First-principles data

crystal & space group & expt. & theory & mean atomic volume [Å³/atom] \\
\hline
CaAgAs & P4/nmm & CaAgAs (P-62m): volume 21.32 Å³/atom (diffraction) & DFT-r2SCAN & 21.9 \\
Sm$_{3}$Cu$_{4}$Ge$_{4}$ & Immm & - & DFT-r2SCAN & 18.2 \\
CaZnSi & P6$_{3}$/mmc & - & DFT-r2SCAN & 21.0 \\
Ce$_{2}$Os$_{2}$I & P$\bar{6}$m2 & - & DFT-r2SCAN & 28.5 \\
Li$_{4}$OI$_{2}$ & I4/mmm & - & r2SCAN+D4 & 18.6 \\
ZrGaSb & I4/mmm & - & DFT-r2SCAN & 21.5 \\
ThAu$_{2}$Cd & Fm$\bar{3}$m & - & DFT-r2SCAN & 22.5 \\
CaNd$_{2}$Pd$_{2}$ & P4/mbm & - & DFT-r2SCAN & 26.0 \\
orthorhombic dicalcium germanide & - & Ca2Ge (P63mc): volume 31.39 Å³/atom (diffraction) & DFT-r2SCAN & 27.8 \\
NaHf$_{4}$Ru$_{3}$Au$_{2}$ & P4/mmm & - & DFT-r2SCAN & 18.2 \\
CsPt$_{5}$GaTe$_{2}$ & P4/mmm & - & r2SCAN+rVV10 & 21.9 \\
NbS$_{2}$Cl$_{2}$ & C2/m & volume 21.75 Å³/atom (diffraction) & HSE06+D3 & 20.6 \\
NaLi$_{2}$BiCl$_{6}$ & R$\bar{3}$ & - & r2SCAN+rVV10 & 23.9 \\
La$_{3}$Au$_{2}$Si$_{2}$ & Immm & - & DFT-r2SCAN & 25.7 \\
RhInSn & I4/mmm & - & DFT-r2SCAN & 21.1 \\
ZrNCl (zirconium chloronitride) & R$\bar{3}$m & volume 17.29 Å³/atom (diffraction) & r2SCAN+D4 & 17.5 \\